DFT results

compound, space group, case, functional, remark, result, expt.
β-quartz GeO2, -, -, HSE06@PBE, -, calculated smallest direct gap 5.199 eV, "GeO2 (rutile, P42/mnm): band gap = 4.68 eV (10 K, optical absorption)"
Ge4SSeTe2, Pm, -, LDA, doubtful: it includes the strain energy of another functional's geometry, formation energy -0.12 eV/atom, -
Hf2Ti5N7, Immm, (001) in-plane biaxial strain of -3.6%, PBEsol, -, lattice constant a 2.932 Å; lattice constant b 4.157 Å; lattice constant c 21.80 Å; density 8.681 g/cm³; mean distance to the nearest neighbour 2.079 Å; shortest distance from Hf to its first shell of neighbours 2.079 Å, -
Re3O4, R-3m, external pressure of 9 GPa, MACE-MPA-0 (machine-learned potential), -, volume 10.1 Å³/atom, -